Calculated properties

With r2SCAN, we obtain for the neutral Mn vacancy (Vac_Mn) (next to 6 Mn, 4 Ta and 4 V) in TaV2Mn3 [P4/mmm] (24-site supercell, all Δμ = 0 relative to the elemental phases) a defect formation energy of 2.12 eV.
Calculations on strontium iron rhenium oxide (Sr2FeReO6) [I4/m] with PBEsol (remark: doubtful) yield a magnetic moment per atom of 0.30 μ_B/atom. In experiments on it, the saturation moment per atom is 0.26 μB (double perovskite, 4.2 K, at 5 T).
With r2SCAN, we obtain for a neutral F self-interstitial (F_i) in NaPdTl2F6 [I4/mmm] (calculated in a cell of 30 atoms) a density of states within about 0.4 eV of the Fermi energy of 0.274 states/eV per atom.
With PBEsol, we obtain for a neutral Y-on-K antisite defect (Y_K) in Fr2KYBr6 [Fm-3m] (40-site supercell, all Δμ = 0 relative to the elemental phases) a defect formation energy of 2.57 eV.
Calculations on Ta4Nb3 [P6/mmm] with r2SCAN yield an E_f of 0.14 eV per atom.
With HSE06, we obtain for FeN2 [Pnnm] a density of states within about 0.4 eV of the Fermi energy of 0.166 states/eV per atom.
Calculations on MnAlSi (110) [I4mm] (4.2-Å-thick slab) with PBEsol yield a ⟨d_NN⟩ of 2.419 Å, a film thickness (nucleus to nucleus) of 2.426 Å and a separation of the closest pair of atoms of 2.389 Å.
With HISS, we obtain for the (11-20) surface of Sc3HfPd4 [R-3m] (11.6 Å film) a density of states within about 0.2 eV of the Fermi energy of 0.477 states/eV per atom.
With r2SCAN, we obtain for NbRhCuIn (110) [F-43m] (6.7-Å-thick slab) a surface formation energy of 1.76 J m⁻².
With PET-OMAD-S (machine-learned potential), we obtain for Sr2Hg4In2BiSb [Cm] an E_f of -0.39 eV per atom.
With PBEsol, we obtain for Y5HfN6 [C2/m] a density of states within about 0.4 eV of the Fermi energy of 0.126 states/eV per atom.
Calculations on the neutral As vacancy (V_As) in B2AsP [P-4m2] (32-site supercell, all Δμ = 0 relative to the elemental phases) with MACE-MPA-0 (machine-learned potential) yield a defect formation energy of 3.16 eV.
With r2SCAN, we obtain for vanadium substituting for Cr in MoCr2 [Fd-3m] (1-in-16 replacement) a unit-cell edge length a of 6.773 Å, an average of the 6 shortest interatomic distances from the doping site of 2.446 Å and a relative change in mean atomic volume of 0.693 %.
With r2SCAN, we obtain for MnFePtNi9 [Amm2] a magnetic moment per atom of 1.13 μ_B/atom.
Calculations on a sheet of BiGaSnTe [R3m] (2 layers) with rVV10 yield a density of states within about 0.2 eV of the Fermi energy of 0.133 states/eV per atom.
With HSE06, we obtain for Ir substituting for Hf in tetragonal SrHfO3 [I4/mcm] (1 in 8) a computed widest gap in the density of states around E_F of 2.157 eV, a computed energy gap between occupied and unoccupied states of 1.637 eV, a cell spin magnetic moment of 1 μ_B and a max. atomic spin moment m_s of 0.585 μ_B. Experiment gives undoped SrHfO3 (cubic perovskite, Pm-3m) a band gap of 6.1 eV.
With r2SCAN, we obtain for BaAgIn6 [P4/mmm] a density of states within about 0.4 eV of the Fermi energy of 0.317 states/eV per atom.
Calculations on a neutral vanadium-on-W antisite defect (8-fold site) in Ti2V2W3 [R-3m] (calculated in a cell of 28 atoms) with HSE06 yield a density of states within about 0.4 eV of the Fermi energy of 1.041 states/eV per atom.
With r2SCAN, we obtain for a neutral Y vacancy in YZrSb [I4/mmm] (30-atom cell, from the pure elements) a defect formation energy of 2.73 eV.
With HLE17, we obtain for BiSbGa2O6 [Cm] (remark: doubtful) an effective mass of electrons of 0.54 m₀.
Calculations on SrAs2Se2S2 [P1] with TM yield an E_f of -0.71 eV per atom.
Calculations on Pt substituting for Pd (Pt_Pd) in SrCa2Pd2 [P4/mbm] (1-in-12 replacement) with PBEsol yield a substitution energy E_sub of -0.53 eV.
With HSE06, we obtain for FeIr2Ni8 (110) [C2/m] (6.8-Å-thick slab) (remark: doubtful) a work function Φ of 4.29 eV.
Calculations on Sn substituting for Sb (next to 3 K and 8 Rb) in Rb4KNaSb2 [P-6m2] (1 in 8) with MS0 (remark: doubtful: it includes the strain energy of another functional's geometry) yield a substitution energy E_sub of 1.75 eV.
With HISS, we obtain for Np2Rh2In (100) [P4/mbm] (3.7-Å-thick slab) (remark: doubtful: it includes the strain energy of another functional's geometry) a surface formation energy of 0.92 J m⁻².
With LDA, we obtain for Bi substituting for As in Pd7ZnAs2Te2 [I4/mmm] (1 in 4) a density of states within about 0.4 eV of the Fermi energy of 0.434 states/eV per atom.
Calculations on the (001) surface of Rb2CuCl2Br2 [Cmce] (10.7 Å film) with HSE06 yield a computed energy band gap of 2.22 eV. Experiment gives bulk Rb2CuCl2Br2 (Cmce) an optical gap of 1.88 eV (powder, called the band gap by the source).
With WC, we obtain for Ni substituting for Co (Ni_Co) in PtCoO2 [R-3m] (with 25% nickel) a spin polarisation of the electronic states near the Fermi level of 36.24 %, a cell spin magnetic moment of 1.325 μ_B and a max. atomic spin moment m_s of 0.935 μ_B.
Calculations on a neutral Sc-on-Ni antisite defect (Sc_Ni) in MgScNi4 [F-43m] (calculated in a cell of 24 atoms) with r2SCAN yield a density of states within about 0.4 eV of the Fermi energy of 0.674 states/eV per atom.
With HSE06, we obtain for Au2Sb (11-20) [P6_3/mmc] (10.4-Å-thick slab) a work function Φ of 4.72 eV.
With PBEsol, we obtain for Ti substituting for In (Ti_In) (site 3 of 4) in In4Ga3N7 [Cm] (1-in-12 replacement) a computed energy gap between occupied and unoccupied states of 0.000 eV.
With HSE06, we obtain for GeSi3 (001) [Pmmn] (H-terminated 10.9 Å slab) an IP of 5.29 eV.